formula  space group  system  method  calculated bandgap energy [eV]  measured
AlCu₃Ni  R3m, no. 160  (112̄0) facet, 7.8 Å film  PBEsol  0.00  -
In₂Y₂SeS₅  Cm, no. 8  -  B1WC  1.52  -
AlPt₅  P4/mmm, no. 123  (110) facet, 5.9 Å film  HSE06  0.00  -
monoclinic Cu2GeS3  Cc  -  HSE06  1.42  band gap = 1.59 eV (exciton photoluminescence)
CuTiHf  -  film, in (110) orientation,, about 11 Å thick  PBEsol  0.00  -
Cd3STe2  P3m1  (11-20) surface, 4.4 Å film  r²SCAN+D3(BJ)-ATM  2.44  -
CrWNb₂C₂  P4mm, no. 99  (110) facet, 4.4 Å film  HSE06  0.00  -
Au₃Mn  -  film, in (0001) orientation,, about 9 Å thick, with Pt for the outermost Au  PBEsol+DMFT  0.00  -